Simulation summary

| Crystal | Space group | Case | Functional | Remark | Result | expt. |
|---|---|---|---|---|---|---|
| Li8SeO3 | Pm-3m | - | LAK | doubtful: it includes the strain energy of another functional's geometry | mixing energy relative to Li2O and Li2Se in the Fm-3m structure 190.3 meV atom⁻¹ | - |
| tetragonal SrAl4 | I4/mmm | - | DFT-PBEsol | without LO-TO splitting | ω_max(Γ) 375 cm-1 | - |
| tetragonal TiNbWAl5 | P4/mmm | - | revTPSS | - | average volume per atom 15.7 Å^3/atom | - |
| zinc-blende indium phosphide | F-43m | +1.2% [110] uniaxial strain | DFT-PBE | - | electron band mass 0.03 m_0 | unstrained InP (F-43m): electron mass 0.077 m_e (conductivity) |
| anhydrite (CaSO4) | Cmcm | - | DFT-PBEsol | - | G_Hill 32.07 GPa; aggregate Young's modulus Y (VRH) 82.74 GPa; νH 0.290; longitudinal wave speed cL in a polycrystal 6.027 km s⁻¹; isotropic aggregate VS 3.277 km s⁻¹ | shear modulus 29.1 GPa (anhydrite, isotropic polycrystal average), Young's modulus 87 GPa (anhydrite), Poisson's ratio 0.28 (anhydrite, isotropic polycrystal average), longitudinal speed of sound 6.15 km/s (anhydrite), transverse speed of sound 3.37 km/s (anhydrite, isotropic polycrystalline average) |
| tetragonal ordered Ga0.5Al0.5Sb | P-4m2 | - | DFT-PBE | - | hole effective mass mh* harmonically averaged over directions 0.080 m_0 | - |
| B3 aluminum antimonide | - | (001) plane strained biaxially by +1.5% | DFT-PBEsol | - | bulk modulus B0 51 GPa | unstrained AlSb (F-43m): bulk modulus 58.17 GPa |
| trigonal GaBPSb | P3m1 | - | PET-OMAD-S (machine-learned potential) | doubtful | κl,avg (300 K) 50.12 W m⁻¹ K⁻¹; lattice thermal conductivity perpendicular to the c axis at room temperature 56.28 W m⁻¹ K⁻¹; lattice thermal conductivity parallel to c (300 K) 37.81 W m⁻¹ K⁻¹; average lattice thermal conductivity of the isotopically pure crystal at room temperature 52.38 W m⁻¹ K⁻¹ | - |
| body-centered tetragonal indium | - | at 1 GPa | DFT-PBE | - | DOS near EF (about ±0.2 eV) 0.462 states/eV per atom; Fermi-surface average of vF 14.61 10⁵ m/s; isotropically averaged Drude plasma energy 10.29 eV; basal-plane Drude plasma energy ħω_p 10.41 eV; intraband plasma frequency ωp (E ∥ c) 10.04 eV; (ρλ)_avg over directions 7.306 10⁻¹⁶ Ω m² | In (I4/mmm) at ambient pressure: plasma energy 10.9 eV (unrestricted Drude plus two-Lorentz fit) |
| tetragonal NaMgAs | P4/nmm | (001) plane strained biaxially by +2% | TASK | - | hole effective mass mh* harmonically averaged over directions 0.518 m_0 | - |
| B11 TiAg | P4/nmm | - | DFT-PBEsol | - | bulk modulus B0 123 GPa | - |
| cubic NaGe3 | Pm-3m | - | DFT-PBEsol | - | average volume per atom 18.9 Å^3/atom | - |